DFT results

compound & symmetry & case & experimental value & functional & remark & result \\
\hline
anatase titanium dioxide & - & +2% biaxial strain in the (001) plane & unstrained TiO2 (anatase, I41/amd): highest zone-centre phonon = 639 cm⁻¹ (powder, Raman) & Buckingham (force field) & without LO-TO splitting & top zone-centre optical mode 746 cm^-1 \\
rock-salt LaP & Fm-3m & - & formation enthalpy = -72.2 kcal/mol, or -1.57 eV/atom (NaCl type) & PBE & - & formation energy per atom -1.60 eV per atom \\
tungsten diselenide & P6$_{3}$/mmc & on the lattice of WS2 & - & optB88-vdW & - & lowest q = 0 optical phonon frequency ν$_{opt}$ (minus sign if imaginary) 38.61 cm^-1 \\
Sc$_{3}$InN$_{4}$ & R-3m & - & - & LDA & - & directionally averaged hole effective mass (harmonic mean) 0.388 m0 \\
InSbPAs & Pmm2 & +0.75% biaxial strain in the (010) plane & - & PBEsol & doubtful & average v$_{F}$ 6.362 10⁵ m/s \\
Pb$_{3}$Si$_{5}$ & Pmm2 & - & - & r2SCAN & - & longest Si bond length in the first coordination shell 2.666 Å \\
In2S3 & R-3m & - & In2S3 (β, I41/amd): band gap = 2.0 eV & LDA & - & calculated electronic band gap 0.32 eV \\
Cs2AgBiBr6 & Fm-3m & - & - & PBEsol & - & conduction-band effective mass 0.28 m0 \\
TaW2 & Fmmm & +1.5% biaxial strain in the (001) plane & - & PBEsol & without LO-TO splitting & top zone-centre optical mode 196 cm^-1 \\
PbSnO$_{2}$ & Cmc2$_{1}$ & - & - & LDA & - & volume per atom 17.0 Å3/atom \\
NaAg$_{2}$PS$_{4}$ & I-42m & -3.6% uniaxial strain along [001], other dimensions held & - & PBE & - & calculated electronic band gap 1.78 eV \\
Li3Zr2Ir3B & R3m & -2.25% uniaxial strain along [0001], other dimensions held & - & revPBE & - & average DOS within approximately ±0.2 eV of the Fermi level 0.565 states/eV per atom \\
Y$_{4}$Sc$_{3}$InN$_{8}$ & P2/m & -1% uniaxial strain along [001] & - & PBEsol & - & calculated electronic band gap 0.32 eV \\
manganese chloride & C2/m & +4.5% shear strain between [010] and [100] & - & LDA+U & - & largest atomic spin magnetic moment 4.568 Bohr magnetons \\
WMo$_{3}$S$_{6}$Se$_{2}$ & Cm & at 1.5 GPa & - & r2SCAN+D3(BJ) & - & volume per atom 18.0 Å3/atom \\
SrNiGeO$_{4}$ & Pnma & - & - & PBE+U & - & net magnetic moment μ 0.00 μB per atom \\
Ga$_{3}$AlAs$_{3}$Sb & P3m1 & - & - & GFN1-xTB (tight binding) & - & volume per atom 24.5 Å3/atom \\
CuZnCr4O8 & I-4m2 & +1.2% biaxial strain in the (100) plane & - & MACE-MPA-0 (machine-learned potential) & doubtful & strain energy E$_{s}$ 2.255 meV/atom; mean in-plane stress (negative in compression) 2.821 GPa \\
BaHfO$_{2}$F$_{2}$ & R3m & - & - & SevenNet-0 (machine-learned potential) & - & formation energy per atom -3.42 eV per atom \\
aluminium chloride & C2/m & +0.5% uniaxial strain along [010] & - & PBE0 & - & calculated E$_{g}$^dir 7.413 eV \\
InAgSi$_{2}$O$_{6}$ & I-42m & - & - & PBE & - & volume per atom 9.5 Å3/atom \\
Co$_{7}$Ge$_{2}$Si$_{2}$ & P3m1 & - & - & LDA & - & average DOS within approximately ±0.4 eV of the Fermi level 1.073 states/eV per atom; degree of spin polarisation around E$_{F}$ -11.76 %; largest atomic spin magnetic moment 0.489 Bohr magnetons \\
Ru$_{4}$N$_{3}$ & I4/mmm & - & - & LDA & doubtful: it includes the strain energy of another functional's geometry & formation energy per atom 0.17 eV per atom \\
WTi3C4 & R-3m & - & - & PBEsol & - & volume per atom 10.0 Å3/atom \\